* GeIn<sub>2</sub>STe<sub>2</sub> in P3m1, #156: PET-OMat-S (machine-learned potential) (remark: without LO-TO splitting) ω<sub>max</sub>(Γ) 181 cm^-1
* BaVF6 in R-3m: WC (remark: without LO-TO splitting) ω<sub>max</sub>(Γ) 621 cm^-1
* AlAu<sub>2</sub>CaS<sub>4</sub> in I-42m, #121: SevenNet-0 (machine-learned potential) (remark: without LO-TO splitting) ω<sub>max</sub>(Γ) 415 cm^-1
* monoclinic HfO2 in P21/c, at 6 GPa: GGA-PBEsol (remark: without LO-TO splitting) ω<sub>max</sub>(Γ) 767 cm^-1; vs experiment: HfO2 (monoclinic, P21/c) at ambient pressure: highest zone-centre phonon 774 cm⁻¹ (highest Raman-active mode, Raman spectroscopy)
* Ir2Rh2Cu in Cm: GGA-PBEsol (remark: without LO-TO splitting) ω<sub>max</sub>(Γ) 229 cm^-1
* CGe<sub>4</sub> in R3m, #160, +2% biaxial strain in the (0001) plane: PET-OMat-S (machine-learned potential) (remark: without LO-TO splitting) ω<sub>max</sub>(Γ) 598 cm^-1
* ordered Ga<sub>0.75</sub>Al<sub>0.25</sub>P<sub>0.25</sub>As<sub>0.75</sub> in Pmm2, #25, -1.5% uniaxial strain along [010]: r²SCAN (remark: without LO-TO splitting) ω<sub>max</sub>(Γ) 422 cm^-1
* Ba2CaSe3 in P-3m1: DFT-LDA (remark: without LO-TO splitting) ω<sub>max</sub>(Γ) 218 cm^-1
* Sb<sub>2</sub>SnTe<sub>4</sub> in R-3m, #166, +1.2% biaxial strain in the (0001) plane: DFT-LDA (remark: without LO-TO splitting) ω<sub>max</sub>(Γ) 162 cm^-1; vs experiment: unstrained Sb2SnTe4 (R-3m): highest zone-centre phonon 160.9 cm⁻¹ (Raman scattering)
* CSi<sub>2</sub>Sn in Fmm2, #42, -3% biaxial strain in the (010) plane: PET-OMAD-S (machine-learned potential) (remark: without LO-TO splitting) ω<sub>max</sub>(Γ) 707 cm^-1
* rock-salt mercuric sulfide: DFT-LDA (remark: without LO-TO splitting) ω<sub>max</sub>(Γ) 156 cm^-1; vs experiment: HgS (cinnabar, P3121): highest zone-centre phonon 347.6 cm⁻¹ (powder, Raman spectroscopy)
* vanadium tetraphosphide in C2/c, #15, -0.8% biaxial strain in the (100) plane: GGA-PBEsol (remark: without LO-TO splitting) ω<sub>max</sub>(Γ) 507 cm^-1
* CsNaMgSe2 in I-4m2: DFT-LDA (remark: without LO-TO splitting) ω<sub>max</sub>(Γ) 283 cm^-1
* ordered AlP<sub>0.6</sub>Sb<sub>0.4</sub> in R3m, #160, -1.5% biaxial strain in the (10-10) plane: GGA-PBEsol (remark: without LO-TO splitting) ω<sub>max</sub>(Γ) 441 cm^-1
* ordered Sn<sub>1.5</sub>Ge<sub>1.5</sub>N<sub>4</sub> in R-3m, #166: PET-MAD-S 1.6 (machine-learned potential) (remark: without LO-TO splitting) ω<sub>max</sub>(Γ) 828 cm^-1
* Ge<sub>3</sub>O<sub>4</sub> in P2<sub>1</sub>/c, #14, +1.5% uniaxial strain along [001], other dimensions held: r²SCAN+rVV10 (remark: without LO-TO splitting) ω<sub>max</sub>(Γ) 781 cm^-1
* TaRh2 in Cmmm: r²SCAN (remark: without LO-TO splitting) ω<sub>max</sub>(Γ) 235 cm^-1
* Co<sub>2</sub>GeZn<sub>2</sub> in P-3m1, #164, -2.4% uniaxial strain along [11-20]: r²SCAN (remark: without LO-TO splitting) ω<sub>max</sub>(Γ) 308 cm^-1
* Li3PTe4 in P-43m: HSE (remark: without LO-TO splitting) ω<sub>max</sub>(Γ) 397 cm^-1
* Cl<sub>4</sub>NaNbO in C2, #5: BEEF-vdW (remark: without LO-TO splitting) ω<sub>max</sub>(Γ) 750 cm^-1
* Ba<sub>2</sub>O<sub>6</sub>PbSn in C2/m, #12, -2% uniaxial strain along [100]: r²SCAN (remark: without LO-TO splitting) ω<sub>max</sub>(Γ) 703 cm^-1
* chalcopyrite-type zinc tin diphosphide: DFT-LDA (remark: without LO-TO splitting) ω<sub>max</sub>(Γ) 361 cm^-1
* C<sub>3</sub>Si<sub>2</sub>V in P3m1, #156: PET-OMat-S (machine-learned potential) (remark: without LO-TO splitting) ω<sub>max</sub>(Γ) 787 cm^-1
* LaInSi2 in P-3m1, -4.5% biaxial strain in the (11-20) plane, other dimensions held: GGA-PBEsol (remark: without LO-TO splitting) ω<sub>max</sub>(Γ) 378 cm^-1